DFT results

Task: estimate the optB86b-vdW result for natrotantite (Na2Ta4O11).
Answer: V/N 12.1 Å³ per atom
In experiments on it, the volume is 11.99 Å³/atom (diffraction).

Q: What does MS2 give for K2Au2SnS4 (P-1)?
A: The V/N is 27.5 Å³ per atom.
Experimentally, it has a volume of 26.85 Å³/atom (diffraction).